Calculated properties

DFT-r2SCAN run on CaCdPH (R-3m), on the lattice of CaZnPH (remark: without LO-TO splitting) finished: highest optical phonon frequency at Γ = 1260 cm⁻¹
DFT-r2SCAN run on ordered Sn0.5Ge0.5 (C2/m, #12), external pressure of 8 GPa (remark: without LO-TO splitting) finished: highest optical phonon frequency at Γ = 309 cm⁻¹
vdW-DF-C09 run on CsNaHgTe2 (I-4m2, #119) (remark: without LO-TO splitting) finished: highest optical phonon frequency at Γ = 203 cm⁻¹
PET-OMAD-S (machine-learned potential) run on CuGaO2 (I-42d, #122) (remark: without LO-TO splitting) finished: highest optical phonon frequency at Γ = 637 cm⁻¹; vs experiment: CuGaO2 (rhombohedral delafossite, R-3m): highest zone-centre phonon = 729 cm⁻¹ (Raman spectroscopy)
PBEsol+D3 run on γ-H4NBr (P4/nmm, #129), +1.5% strain along the [100] axis, no transverse cell relaxation (remark: without LO-TO splitting) finished: highest optical phonon frequency at Γ = 3088 cm⁻¹; vs experiment: unstrained H4NBr (phase II, disordered cubic (CsCl type), P-43m): highest zone-centre phonon = 3135 cm⁻¹ (single crystal, 300 K, F2 N-H stretch (nu3), highest Raman-active fundamental, Raman scattering)
DFT-PBEsol run on SrPtGe3 (I4mm, #107) (remark: without LO-TO splitting) finished: highest optical phonon frequency at Γ = 231 cm⁻¹
DFT-r2SCAN run on ordered CdS0.4Se0.4Te0.2 (I-4m2, #119) (remark: without LO-TO splitting) finished: highest optical phonon frequency at Γ = 265 cm⁻¹
DFT-PBEsol run on Al2GeS (I-42d, #122), biaxially strained by -1% in the (110) plane (remark: without LO-TO splitting) finished: highest optical phonon frequency at Γ = 392 cm⁻¹
PET-OMat-S (machine-learned potential) run on InAl2 (I4/mmm, #139) (remark: without LO-TO splitting) finished: highest optical phonon frequency at Γ = 247 cm⁻¹
SevenNet-l3i5 (machine-learned potential) run on Li2MgTiSe4 (I-4, #82) (remark: without LO-TO splitting) finished: highest optical phonon frequency at Γ = 330 cm⁻¹
DFT-PBEsol run on NiPtCu8 (P4/m, #83), biaxially strained by -0.8% in the (001) plane (remark: without LO-TO splitting) finished: highest optical phonon frequency at Γ = 255 cm⁻¹
DFT-PBEsol run on MoB3 (R-3m) (remark: without LO-TO splitting) finished: highest optical phonon frequency at Γ = 970 cm⁻¹
PET-MAD-S 1.6 (machine-learned potential) run on ordered Sc0.5Al0.5N (P4/mmm, #123) (remark: without LO-TO splitting) finished: highest optical phonon frequency at Γ = 651 cm⁻¹
PET-MAD-S 1.6 (machine-learned potential) run on KTlPb2Cl6 (R3) (remark: without LO-TO splitting) finished: highest optical phonon frequency at Γ = 244 cm⁻¹
PET-OMAD-S (machine-learned potential) run on VWCr2 (Fm-3m) (remark: without LO-TO splitting) finished: highest optical phonon frequency at Γ = 291 cm⁻¹
DFT-PBEsol run on Ba2ZnO3 (Cmc21, #36) (remark: without LO-TO splitting) finished: highest optical phonon frequency at Γ = 623 cm⁻¹
DFT-PBEsol run on NbB3 (R-3m, #166), lattice fixed to that of MoB3 (remark: without LO-TO splitting) finished: highest optical phonon frequency at Γ = 916 cm⁻¹
DFT-r2SCAN run on Ba2IrO4 (I4/mmm, #139), uniaxial strain ∥ [110]: -0.5% (remark: without LO-TO splitting) finished: highest optical phonon frequency at Γ = 559 cm⁻¹
MACE-MPA-0 (machine-learned potential) run on NaLi4NBr2 (R-3m, #166) (remark: without LO-TO splitting) finished: highest optical phonon frequency at Γ = 668 cm⁻¹
DFT-r2SCAN run on NaO3 (P21), at 20 GPa (remark: without LO-TO splitting) finished: highest optical phonon frequency at Γ = 1127 cm⁻¹
GFN1-xTB (tight binding) run on ordered Ga0.25Al0.75As0.5P0.25Sb0.25 (Pm, #6) (remark: without LO-TO splitting) finished: highest optical phonon frequency at Γ = 406 cm⁻¹
DFT-r2SCAN run on InMoO4F (C2/m, #12) (remark: without LO-TO splitting) finished: highest optical phonon frequency at Γ = 994 cm⁻¹
DFT-HSE06 run on PdSn2 (Fm-3m), +1.5% uniaxial strain along [001] (remark: doubtful: the k-mesh, or the interpolation on it, may be too coarse; without LO-TO splitting) finished: highest optical phonon frequency at Γ = 140 cm⁻¹
r2SCAN+D3(BJ) run on 1T-PtSe2, uniaxial strain ∥ [11-20]: +1.5% (remark: without LO-TO splitting) finished: highest optical phonon frequency at Γ = 227 cm⁻¹
DFT-PBEsol run on La2PdCuGe2 (P-6m2, #187) (remark: without LO-TO splitting) finished: highest optical phonon frequency at Γ = 233 cm⁻¹
DFT-HSE06 run on MnGa2Sn6 (P-62m) (remark: not the ground state; without LO-TO splitting) finished: highest optical phonon frequency at Γ = 160 cm⁻¹
DFT-r2SCAN run on AgAl3As2Te2 (P-4m2, #115) (remark: without LO-TO splitting) finished: highest optical phonon frequency at Γ = 378 cm⁻¹
DFT-PBEsol run on ScZrRhCu (F-43m, #216), biaxially strained by +0.75% in the (001) plane (remark: without LO-TO splitting) finished: highest optical phonon frequency at Γ = 238 cm⁻¹
SevenNet-0 (machine-learned potential) run on Al2CO (I-42d) (remark: without LO-TO splitting) finished: highest optical phonon frequency at Γ = 801 cm⁻¹
DFT-HSE06 run on PtPbBiO6 (P312, #149), biaxially strained by +2.4% in the (0001) plane (remark: without LO-TO splitting) finished: highest optical phonon frequency at Γ = 571 cm⁻¹
DFT-PBEsol run on antifluorite Li2O, biaxially strained by -4.5% in the (110) plane (remark: without LO-TO splitting) finished: highest optical phonon frequency at Γ = 616 cm⁻¹; vs experiment: unstrained Li2O (antifluorite, Fm-3m): highest zone-centre phonon = 520 cm⁻¹ (powder, Raman spectroscopy)
DFT-PBEsol run on MgAg2GeS4 (I-42m, #121) (remark: without LO-TO splitting) finished: highest optical phonon frequency at Γ = 363 cm⁻¹